First-principles data

According to PET-MAD-S 1.6 (machine-learned potential), MgCaSe2 (No. 166) has an average volume per atom of 23.2 Å³ per atom.

According to r²SCAN, Ru2IrNi2Al5 (P4mm) (+1.5% uniaxial strain along [100]) has an average volume per atom of 12.8 Å³ per atom.

According to TPSS, AgPt (No. 187) has an average volume per atom of 16.0 Å³ per atom.

At the PET-OMAD-S (machine-learned potential) level, In3Ga2N4As (R3m) (+1.5% uniaxial strain along [0001]) shows an average volume per atom of 16.0 Å³ per atom.

According to LDA, Cs2TiBr4Cl2 (I4/mmm) has an average volume per atom of 29.1 Å³ per atom.

Measurements on unstrained InAgO2 (R-3m) find a volume of 14.63 Å³/atom (diffraction). According to LDA, delafossite InAgO2 (-1.2% uniaxial strain parallel to [1-100]) has an average volume per atom of 14.3 Å³ per atom.

According to HSE06, ZnPd2Cu (Fm-3m) (+1.6% biaxial strain in the (110) plane) has an average volume per atom of 14.0 Å³ per atom.

Measurements on Ba3B2Ti3O12 (P-62m) find a volume of 13.03 Å³/atom (diffraction). At the PET-OMat-S+D3(BJ) (machine-learned potential) level, Ba3B2Ti3O12 (P-62m) shows an average volume per atom of 13.0 Å³ per atom.